How well do first-principles methods describe CuC2S2O6F6 (P-1)?

Volume
- calculated, MACE-MPA-0+D3(BJ) (machine-learned potential): 13.62 Å³/atom
- calculated, rev-vdW-DF2: 12.59 Å³/atom
- calculated, r2SCAN+D3(BJ): 12.25 Å³/atom
- calculated, r2SCAN+D4: 12.49 Å³/atom
- calculated, r2SCAN+rVV10: 12.22 Å³/atom
- calculated, r2SCAN+U+rVV10: 12.23 Å³/atom
- calculated, SevenNet-0+D3(BJ) (machine-learned potential): 12.72 Å³/atom
- calculated, rVV10: 12.79 Å³/atom
- lab: 13.02 Å³/atom (diffraction)